Benchmark for C5H6ClN3O3 (P21/c)

Volume
- calculated, r2SCAN+rVV10: 9.95 Å³/atom
- measured: 10.85 Å³/atom (299 K, diffraction)